{"compound": "Rb2NaLuF6", "space_group": "I4/m", "method": "HSE", "theoretical Eg^dir [eV]": 8.668}
{"compound": "LaFr₃F₆", "space_group": "I4/m, no. 87", "method": "HSE12s", "theoretical Eg^dir [eV]": 7.365}
{"compound": "MgSrSe₂", "space_group": "R3̄m, no. 166", "system": "(0001) plane strained biaxially by +1%", "method": "GGA-PBEsol", "theoretical Eg^dir [eV]": 2.123}
{"compound": "TeS₂", "space_group": "P3̄m1, no. 164", "system": "(0001) plane strained biaxially by -3%", "method": "HSE06+D3(BJ)", "theoretical Eg^dir [eV]": 0.986}
{"compound": "Cd₂BeSTe₂", "space_group": "P6₃mc, no. 186", "system": "keeping the BeZn₂STe₂ lattice", "method": "r2SCAN0", "theoretical Eg^dir [eV]": 2.369}
{"compound": "Hg6STe5", "space_group": "C222", "method": "r2SCANh", "remark": "doubtful: the k-points may have missed a band edge, or a crossing of bands", "theoretical Eg^dir [eV]": 0.162}
{"compound": "ScSi₂TaO₈", "space_group": "I4̄m2, no. 119", "method": "evGW0@PBEsol", "theoretical Eg^dir [eV]": 6.352}
{"compound": "SnCaCl₄", "space_group": "C2/m, no. 12", "method": "OFR2", "theoretical Eg^dir [eV]": 3.094}
{"compound": "Li2InAlSeS3", "space_group": "P1", "system": "+1.6% biaxial strain in the (001) plane, other dimensions held", "method": "M08-HX", "theoretical Eg^dir [eV]": 5.860}
{"compound": "TlGeSbI6", "space_group": "P312", "method": "GGA-PBEsol", "theoretical Eg^dir [eV]": 1.428}
{"compound": "HfPb2GeO8", "space_group": "Cmm2", "system": "on the lattice of HfSn2GeO8", "method": "GW (G0W0 from r2SCAN)", "theoretical Eg^dir [eV]": 2.133}
{"compound": "Zn₃HgMgS₅", "space_group": "R3m, no. 160", "system": "keeping the CdHgZn₃S₅ lattice", "method": "HSE", "theoretical Eg^dir [eV]": 1.925}
{"compound": "AlGaN₂", "space_group": "P4/nmm, no. 129", "method": "revTPSS", "theoretical Eg^dir [eV]": 2.363}
{"compound": "CaLaZnTaO6", "space_group": "Cm", "method": "HISS+SOC", "theoretical Eg^dir [eV]": 6.478, "directional harmonic mean hole mass ⟨1/mh*⟩⁻¹ [m_e]": 0.714, "VRH shear modulus G [GPa]": 63.75, "Young's modulus E in the Hill approximation [GPa]": 169.3, "Poisson's ratio (Hill)": 0.328, "longitudinal acoustic velocity (polycrystalline average) [km/s]": 5.963}
{"compound": "wurtzite BeTe", "space_group": "P63mc", "method": "GGA-PBEsol", "theoretical Eg^dir [eV]": 2.756, "measured": "BeTe (zinc blende, F-43m): smallest direct gap = 4.1 eV (300 K, optical reflection)"}
{"compound": "Bi₂CaO₆", "space_group": "P3̄1m, no. 162", "system": "(0001) plane strained biaxially by +1%", "method": "r2SCAN+rVV10", "theoretical Eg^dir [eV]": 1.808}
{"compound": "Li2O", "space_group": "P42/mnm", "system": "started as P42/mnm", "method": "DD-r2SCANH", "theoretical Eg^dir [eV]": 6.893}
{"compound": "zinc-blende GaSb", "space_group": "F4̄3m, no. 216", "system": "(111) plane strained biaxially by +1.2%", "method": "HSE", "theoretical Eg^dir [eV]": 0.539, "measured": "unstrained GaSb (zinc-blende, F-43m): band gap = 0.68 eV (direct)"}
{"compound": "CdMgO₂", "space_group": "R3̄m, no. 166", "system": "+2% (0001) biaxial strain, out-of-plane dimension fixed", "method": "DD-PBE0", "theoretical Eg^dir [eV]": 3.480}
{"compound": "Sc2O2ClBr", "space_group": "P4mm", "method": "GGA-PBEsol", "theoretical Eg^dir [eV]": 3.807}
{"compound": "Tl3VSe4", "space_group": "I-43m", "system": "+4.5% biaxial strain in the (111) plane, other dimensions held", "method": "HISS", "theoretical Eg^dir [eV]": 2.633}
{"compound": "ZnMg₂PbSe₄", "space_group": "Pm, no. 6", "method": "B1WC", "theoretical Eg^dir [eV]": 2.386}
{"compound": "SrSe₂", "space_group": "C2/c, no. 15", "method": "vdW-DF3-opt2", "theoretical Eg^dir [eV]": 0.468}
{"compound": "Mo₂WSe₂Te₄", "space_group": "P6̄m2, no. 187", "system": "-4.5% (0001) biaxial strain, out-of-plane dimension fixed", "method": "HSE", "theoretical Eg^dir [eV]": 1.370}
{"compound": "Li₂H₄O₂BrI", "space_group": "Pmm2, no. 25", "system": "uniaxial strain ∥ [001]: -0.5%", "method": "GW (G0W0 from r2SCAN)", "theoretical Eg^dir [eV]": 6.551}
{"compound": "InSb₃STe₅", "space_group": "Pm, no. 6", "method": "HISS", "theoretical Eg^dir [eV]": 0.934}
{"compound": "Al₃GaN₄", "space_group": "R3m, no. 160", "method": "HSE", "theoretical Eg^dir [eV]": 4.479, "measured": "Al0.75Ga0.25N (alloy, wurtzite, P63mc): band gap = 5.25 eV (film, 300 K, deep-UV photoluminescence)"}
{"compound": "2H-MoTe₂", "space_group": "P6₃/mmc, no. 194", "system": "sheared by +2.4% between the [112̄0] and [0001] axes", "method": "LMBJ", "theoretical Eg^dir [eV]": 1.016, "measured": "MoTe2 (P63/mmc): smallest direct gap = 1.06 eV (roughly, as the A exciton's energy, at an unstated temperature, by spectroscopic ellipsometry, on exfoliated multilayer flakes)"}
{"compound": "BaMg2SeS2", "space_group": "Immm", "system": "+1.5% uniaxial strain along [001]", "method": "HSE", "theoretical Eg^dir [eV]": 2.766}
{"compound": "TaAu₃SSe₃", "space_group": "R3m, no. 160", "method": "HSE", "theoretical Eg^dir [eV]": 1.837, "directional harmonic mean hole mass ⟨1/mh*⟩⁻¹ [m_e]": 0.454}
{"compound": "LiNaCs₂Se₂", "space_group": "P4̄m2, no. 115", "method": "r²SCAN", "theoretical Eg^dir [eV]": 2.966}
{"compound": "SnCdS2", "space_group": "P3m1", "method": "LDA", "theoretical Eg^dir [eV]": 0.901}